DFT results

* D024 ZrPd3 (P63/mmc): rVV10 V/N 16.7 Å³/atom [experimental value: volume = 15.74 Å³/atom (diffraction)]
* trigonal cesium antimony chloride (No. 150): vdW-DF-cx V/N 32.7 Å³/atom [experimental value: volume = 33.68 Å³/atom (diffraction)]